DFT results

According to r2SCAN+U, Cs2RbCeI6 (I4/m) has a V/N of 54.3 Å3/atom.
At the r²SCAN level, CeRhBi (Pnma) shows a V/N of 23.9 Å3/atom.
According to r²SCAN, La2Pa4O13 (C2/m) has a V/N of 13.1 Å3/atom.
According to HSE, BaLu2S4 (Pnma) has a V/N of 24.7 Å3/atom. When it is measured, the volume is 24.44 Å³/atom (293 K, diffraction).
According to r²SCAN, LiYS2 (Cm) (no spin) has a V/N of 20.8 Å3/atom.
According to r2SCAN0, Si2O3(SO4) (C2) has a V/N of 12.9 Å3/atom.
According to r2SCAN+U, LiNiCoO4 (P4_122) has a V/N of 9.0 Å3/atom.
At the r2SCAN+U level, Li4AlSbO6 (C2) shows a V/N of 8.9 Å3/atom.
At the r²SCAN level, Re2B (I4/mcm) shows a V/N of 11.5 Å3/atom.
According to GGA-PBE, cesium metazirconate (Cs2ZrO3) (Cmcm) has a V/N of 22.4 Å3/atom.
At the r2SCAN+rVV10 level, Li2CuVS4 (I-4) shows a V/N of 19.2 Å3/atom.
At the r²SCAN level, MnNiGa (P-62m) shows a V/N of 13.3 Å3/atom.
According to r²SCAN, NiTi2S4 (Pm) has a V/N of 17.2 Å3/atom.
According to r2SCAN+rVV10, bismuth sesquioxide (Bi2O3) (C2/c) has a V/N of 17.3 Å3/atom. Experiment gives Bi2O3 (P-421c) a volume of 16.88 Å³/atom (diffraction).
According to r²SCAN, UCo4B4 (P4_2/nmc) (no spin) has a V/N of 9.5 Å3/atom. In experiments on UCo4B4 (P42/nmc), the volume is 10.16 Å³/atom (diffraction).
At the HSE level, Na2C2O5 (C2) shows a V/N of 12.2 Å3/atom.
According to r²SCAN, MgNiRuGe (F-43m) has a V/N of 13.1 Å3/atom.
At the r²SCAN level, scandium sesquichloride (Sc2Cl3) (C2/m) shows a V/N of 23.3 Å3/atom.
According to r2SCAN+rVV10, CuCoSc2O6 (R3) has a V/N of 10.1 Å3/atom.
According to r²SCAN, ScNi4P2 (P4_2/mnm) has a V/N of 12.0 Å3/atom.
According to r²SCAN, SiHTe (P64) has a V/N of 32.4 Å3/atom.
According to r2SCAN+rVV10, RbMo3Te3 (P6_3/m) has a V/N of 27.6 Å3/atom.
At the r2SCAN+rVV10 level, Al2TeSe2 (I4_1md) shows a V/N of 28.2 Å3/atom.
At the r2SCAN+rVV10 level, Ba4(Se2)(SeH)2F4 (I4/mmm) shows a V/N of 22.8 Å3/atom.
According to r²SCAN, LuHfTaO6 (P2/c) has a V/N of 12.4 Å3/atom.
According to r²SCAN, TiGeSb (P4/nmm) has a V/N of 18.8 Å3/atom. In experiments on it, the volume is 18.76 Å³/atom (295 K, diffraction).
At the r2SCAN+rVV10 level, LiCd2InSe4 (I-42m) shows a V/N of 27.1 Å3/atom.
According to GGA-PBE, ordered Gd4Mg0.5Zn0.5 (P4/mmm) has a V/N of 30.1 Å3/atom.
According to r²SCAN, BiInS3 (Pnma) has a V/N of 24.5 Å3/atom.
According to r²SCAN, CaB2C2 (I4/mcm) (no spin) has a V/N of 10.6 Å3/atom.
At the r2SCAN+rVV10 level, NaRh2GaP (Cmcm) shows a V/N of 16.3 Å3/atom.
At the r²SCAN level, RbBe2F5 (P321) shows a V/N of 14.4 Å3/atom. Experiment gives RbBe2F5 (P1) a volume of 14.31 Å³/atom (diffraction).